First-principles data

DFT-PBE predicts that Co2HfSi(110) surface (P4/mmm) (3.9 Å film) has a calculated electronic band gap of 0.0 eV. HSE06@PBE predicts that cubic caesium cadmium chloride (Pm-3m) has a calculated electronic band gap of 2.9 eV. In the lab, CsCdCl3 (P63/mmc) shows an optical gap of 4.75 eV (optical absorption). HSE06@PBE gives the (001) surface of Ag2CO3 (P21/m) (9.8 Å film) a calculated electronic band gap of 2.4 eV. Experiment gives bulk Ag2CO3 (monoclinic, P21/m) a band gap of 2.5 eV. DFT-PBEsol gives NbTaAsP(100) surface (Imm2) (8.4 Å film) a calculated electronic band gap of 0.0 eV. RPBE predicts that the (010) surface of HfMoAs4 (Cm) (8.4 Å film) has a calculated electronic band gap of 0.0 eV. HSE06@PBE predicts that Cs2TeSe4 (C2/m) has a calculated electronic band gap of 1.5 eV. DFT-PBEsol gives the (100) surface plane of antimony tritelluride (Sb2Te3) (Immm) (6.5 Å film) a calculated electronic band gap of 0.0 eV. Experiment gives bulk Sb2Te3 (phase not stated) a band gap of 0.3 eV (thermal gap, slowly crystallized samples; zero gap also reported). DFT (LDA) predicts that SnZn2Cd2GeO8 (Pmm2) has a calculated electronic band gap of 0.7 eV. DFT-PBE gives a two-dimensional structure of W2Nb2S4Te3Se a calculated electronic band gap of 0.0 eV. DFT-PBE predicts that Ti4SiPd (P-6m2) has a calculated electronic band gap of 0.0 eV. HSE03 gives a two-dimensional structure of bismuth(III) telluride (Bi2Te3) (R-3m) (3 layers) a calculated electronic band gap of 0.7 eV. In the lab, Bi2Te3 (rhombohedral tetradymite, R-3m) shows a band gap of 0.14 eV (film, 10 layers, 300 K, ARPES). DFT-HSE06 predicts that Al3As2Sb (P3m1) has a calculated electronic band gap of 1.4 eV.